First-principles data

SrAgBi (space group #216), (110) facet, 10.0 Å thick
functional: r2SCAN+D3(BJ)
surface energy per unit area: 0.7 J/m²

SnSSe (space group P63mc), sheet, 3 layers
functional: rev-vdW-DF2
hole eff. mass (directional harmonic avg.): 0.391 m0

Cs<sub>2</sub>V<sub>5</sub>O<sub>13</sub> (space group #107)
functional: hybrid DFT (HSE06)
remark: doubtful
calculated largest energy gap near the Fermi level: 2.209 eV

BeZn2TeSe2 (space group Cm)
functional: hybrid DFT (HSE06)
ρ<sub>calc</sub>: 5.140 g/cm^3
average distance from each atom to its closest neighbor: 2.399 Å
lattice parameter a: 20.89 Å
unit cell dimension b: 4.015 Å
length of lattice vector c: 6.946 Å
∠(a, c) of the conventional cell: 109.4 °

PtCuAl, (110)-cut slab, ~8 Å thick, outermost Cu replaced by Co
functional: DFT (LDA)
workfunction: 5.0 eV

TiNbMn<sub>4</sub> (space group #164)
functional: AM05
remark: doubtful: it includes the strain energy of another functional's geometry
ΔE<sub>f</sub>: -0.3 eV atom⁻¹

Ni<sub>2</sub>As (space group #225), Fe<sub>Ni</sub> defect, 1-in-16 replacement
functional: hybrid DFT (HSE06)
remark: doubtful
spin polarization near the Fermi level: 7.80 %
net spin magnetic moment per cell: 13.15 μB

ordered Zr<sub>0.5</sub>Ti<sub>0.5</sub>O<sub>2</sub>, (110)-cut slab, film thickness ca. 7 Å, Miller indices {100} referred to the underlying tetragonal lattice
functional: DFT (r2SCAN)
E<sub>vac</sub> − E<sub>VBM</sub>: 7.8 eV

NiAuIn<sub>2</sub> (space group #164), (11-20) facet, 6.2 Å thick
functional: hybrid DFT (HSE06)
remark: doubtful
workfunction: 4.2 eV

Ni<sub>2</sub>Sn<sub>3</sub>, (0001)-cut slab, approximately 12 Å thick
functional: hybrid DFT (HSE06)
remark: doubtful
electronic DOS in a window of about ±0.2 eV centered on the Fermi energy: 0.358 states/eV per atom

ordered Mg<sub>0.25</sub>Cd<sub>0.75</sub>S<sub>0.5</sub>Se<sub>0.5</sub> (space group #160), Bi<sub>Mg</sub> defect, 1-in-4 replacement
functional: DFT (r2SCAN)
net spin magnetic moment per cell: 1 μB
maximum atom-resolved spin moment: 0.315 μB

SrLaPt<sub>2</sub>P<sub>2</sub> (space group #164)
functional: DFT-PBEsol
softest optical mode frequency at q = 0 (negative if unstable): 67.52 cm^-1

CaAg<sub>2</sub>S<sub>2</sub> (space group #164)
functional: GW (G0W0 from r2SCAN)
calculated E<sub>g</sub>: 1.7 eV

LiI (space group #225), (110) facet, 8.4 Å thick
functional: hybrid DFT (HSE06)
E<sub>vac</sub> − E<sub>VBM</sub>: 6.6 eV
observed: LiI (Fm-3m): ionisation energy = 7.3 eV (photoemission threshold)

Zr<sub>2</sub>Co<sub>2</sub>Cu (space group #127), (100) facet, 13.2 Å thick
functional: DFT (r2SCAN)
workfunction: 3.5 eV

CdI2 (space group P-3m1), sheet, 4 layers
functional: GLLB-SC
calculated minimum direct band gap: 3.845 eV
observed: CdI2 (P63mc): smallest direct gap = 3.8 eV (at an unstated temperature, by optical reflectivity, on a single crystal)